Computed values

- Cu3AgO2 (R-3m), P = 8 GPa: GW (G0W0@PBE) (remark: doubtful: the step to a band edge, which was taken from another method's bands, may not hold here) theoretical direct band gap 1.303 eV
- ordered Al1.5Ga0.5O3 (Cm), -4.5% (010) biaxial strain: GGA-PBEsol theoretical direct band gap 4.351 eV [experiment: Al1.5Ga0.5O3 (alloy, R-3c): band gap = 7.88 eV (film, XPS energy-loss onset)]
- SnSiO4 (F-43m): HSE theoretical direct band gap 4.878 eV
- TiRbCsF6 (P3m1): PBE0 theoretical direct band gap 7.925 eV
- TaLa3O7 (Cmmm), +1% (001) biaxial strain: HSE06@PBE theoretical direct band gap 5.504 eV [experiment: unstrained TaLa3O7 (orthorhombic weberite, Cmcm): band gap = 4.6 eV]
- rock salt lithium chloride, +0.8% (110) biaxial strain: GW (G0W0@PBE) theoretical direct band gap 9.081 eV [experiment: unstrained LiCl (NaCl structure, Fm-3m): band gap = 9.4 eV]
- CdSe (cadmium selenide), 2D sheet: r²SCAN+rVV10 (remark: doubtful) theoretical direct band gap 2.137 eV
- CuI (copper iodide), 2D sheet: HSE theoretical direct band gap 3.439 eV